tetragonal TiNi4Al5 (P4/mmm, tetragonal) | TPSS | mean atomic volume: 12.6 Å³/atom
monoclinic Cu6V2S4TeSe3 (Cm, monoclinic) | SevenNet-0+D3(BJ) (machine-learned potential) | mean atomic volume: 20.0 Å³/atom
orthorhombic Pb2CSn (Ama2, orthorhombic), +1.5% biaxial strain in the (001) plane | r2SCAN | mean atomic volume: 26.9 Å³/atom
1T-platinum(IV) sulfide | BEEF-vdW (remark: doubtful: it relaxed to a cell whose proportions differ from the given one's by over 8%) | mean atomic volume: 21.6 Å³/atom; vs expt.: volume 18.26 Å³/atom (diffraction)
orthorhombic tellurium trioxide (Ama2, orthorhombic) | HSE06+D3 | mean atomic volume: 16.2 Å³/atom; vs expt.: TeO3 (R-3c): volume 11.35 Å³/atom (diffraction)
rhombohedral InGa6As3Sb4 (R3m, rhombohedral) | MACE-MPA-0 (machine-learned potential) | mean atomic volume: 28.2 Å³/atom
triclinic Cu3As2O8 (P-1, triclinic) | r2SCAN (remark: not the ground state) | mean atomic volume: 11.8 Å³/atom; vs expt.: Cu3As2O8 (P21/c): volume 11.37 Å³/atom (diffraction)
Sc2SbSe (Pmmn) | r2SCAN+D3(BJ)-ATM | mean atomic volume: 23.0 Å³/atom
Zn4SSe2Te (Pmm2), at 4 GPa | LDA | mean atomic volume: 20.8 Å³/atom
tetragonal Ag2LiSbTe4 (I-42m, tetragonal) | PBEsol | mean atomic volume: 32.1 Å³/atom
rhombohedral Sr8RuPtO12 (R-3, rhombohedral) | MACE-MPA-0 (machine-learned potential) | mean atomic volume: 15.3 Å³/atom
tetragonal ZrCo2Ge3 (I4/mmm, tetragonal) | r2SCAN | mean atomic volume: 15.1 Å³/atom
orthorhombic CaCu2O3 (Pmmn, orthorhombic), +3% uniaxial strain along [100] | HISS | mean atomic volume: 12.3 Å³/atom
Lu2Sc6SbAs7 (Imm2), +1% uniaxial strain along [010] | PBEsol | mean atomic volume: 21.1 Å³/atom
monoclinic Hf3Si2GeN8 (Cm, monoclinic), at 10 GPa | PET-OMAD-S (machine-learned potential) | mean atomic volume: 10.3 Å³/atom
HfTi3Si4 (Pmmm), -2% uniaxial strain along [100] | r2SCAN | mean atomic volume: 15.1 Å³/atom
orthorhombic In2BSbAs2 (Imm2, orthorhombic), +0.5% uniaxial strain along [100] | r2SCAN | mean atomic volume: 25.0 Å³/atom
rhombohedral CuCrTe2 (R-3m, rhombohedral), at 6 GPa | PBEsol | mean atomic volume: 21.8 Å³/atom
triclinic C6H10INO2 (P-1, triclinic) | HSE06+D3 | mean atomic volume: 10.2 Å³/atom; vs expt.: volume 10.57 Å³/atom (293 K, diffraction)
cubic strontium hexafluorogermanate (Fm-3m, cubic) | SevenNet-0 (machine-learned potential) | mean atomic volume: 19.1 Å³/atom
trigonal Hf4ZrS9Te (P3m1, trigonal), +1% biaxial strain in the (0001) plane | r2SCAN+D3(BJ) | mean atomic volume: 23.4 Å³/atom
Ta3NbO10 (Cm), at 4 GPa | r2SCAN | mean atomic volume: 13.6 Å³/atom
monoclinic Sr2WTiO6 (C2/m, monoclinic), -0.8% uniaxial strain along [100] | SevenNet-l3i5 (machine-learned potential) | mean atomic volume: 12.9 Å³/atom
orthorhombic Mg2Pt4B (Cmmm, orthorhombic), at 3 GPa | PET-OMAD-S (machine-learned potential) | mean atomic volume: 14.5 Å³/atom
monoclinic CaY2TiP4 (P2/m, monoclinic) | MACE-MPA-0 (machine-learned potential) | mean atomic volume: 21.1 Å³/atom
MgAgCl3 (P-31m) | PBEsol | mean atomic volume: 22.4 Å³/atom
orthorhombic V3PtB4 (Pmmm, orthorhombic) | PET-OMat-S (machine-learned potential) | mean atomic volume: 9.5 Å³/atom
tetragonal Ca2HfO4 (I4/mmm, tetragonal) | HSE06 | mean atomic volume: 14.2 Å³/atom
orthorhombic Pd4NiAgSn2 (Pmmm, orthorhombic) | HISS | mean atomic volume: 15.7 Å³/atom
GaCl3 (P-1) | SevenNet-l3i5+D3(BJ) (machine-learned potential) | mean atomic volume: 29.1 Å³/atom; vs expt.: GaCl3 (C2/m): volume 29.31 Å³/atom (diffraction)
tetragonal RbSrCl3 (P4/mbm, tetragonal) | PET-OMAD-S (machine-learned potential) | mean atomic volume: 33.0 Å³/atom
tetragonal Ti3PtAu2 (P4/mmm, tetragonal) | HSE06 | mean atomic volume: 16.9 Å³/atom